Calculated properties

| Formula | Space group | Case | Theory | Remark | Result | experimental value |
|---|---|---|---|---|---|---|
| scheelite-type hafnium germanate | - | biaxially strained by -1.2% in the (001) plane | HSE | - | theoretical bandgap energy 6.3 eV | - |
| TiTeH2 | #166 | - | HSE | - | theoretical bandgap energy 0.0 eV | - |
| GaAlS2Se | #8 | uniaxial [010] strain of +2.4%, laterally clamped | HSE | - | theoretical bandgap energy 2.9 eV | - |
| Y3Ag2In | #123 | - | PET-OMAD-S (machine-learned potential) | - | lowest zone-center optical phonon frequency (negative if imaginary) 65.47 cm⁻¹ | - |
| ordered Cd0.25Zn0.75Se | #215 | keeping the MgZn3Se4 lattice | GLLB-SC | - | theoretical minimum vertical band gap 2.069 eV | Cd0.25Zn0.75Se (alloy, F-43m): band gap = 2.46 eV (film, 15 K, photoluminescence) |
| Pt9MgAl2 | #164 | - | GGA-PBEsol | - | heat of formation -0.7 eV per atom | - |
| WGa2 | #63 | keeping the WAl2 lattice | HSE | - | electronic density of states near the Fermi level (within about 0.2 eV) 0.156 states/eV per atom | - |
| NbW3Si8 | #47 | - | GGA-PBEsol | - | heat of formation -0.5 eV per atom | - |
| BeZnSTe | #160 | [0001] axis strained uniaxially by +0.8% | HSE | - | theoretical bandgap energy 1.7 eV | - |
| Sn2BO3Br | #150 | keeping the Pb2BO3Br lattice | DSH | - | theoretical bandgap energy 4.3 eV | - |
| TaTi2SiC4 | #156 | - | LDA | doubtful: it includes the strain energy of another functional's geometry | heat of formation -0.1 eV per atom | - |
| Ag2GeTe3 | #36 | - | PET-OMat-S (machine-learned potential) | - | heat of formation -0.1 eV per atom | - |
| HfMoN2 | #58 | - | r²SCAN | - | volume 11 Å³ per atom | - |
| As2S2Se | #160 | - | PBEsol+D3(BJ) | - | volume 20 Å³ per atom | - |
| ordered TiS1.25Te0.75 | #156 | [11-20] axis strained uniaxially by +1.2% | HSE06+D3(BJ) | - | electronic density of states near the Fermi level (within about 0.4 eV) 0.308 states/eV per atom; E_strained − E_unstrained 0.686 meV/atom; σ_uniaxial (tensile > 0) 1.170 GPa | - |
| HfNb3P4 | #221 | - | PET-OMAD-S (machine-learned potential) | - | isotropic shear modulus μ (Hill approximation) 54.53 GPa; Young's modulus E in the Hill approximation 147.4 GPa; C11 351.9 GPa; C12 72.88 GPa; C44 25.54 GPa; Poisson's ratio (Voigt–Reuss–Hill average) 0.352 | - |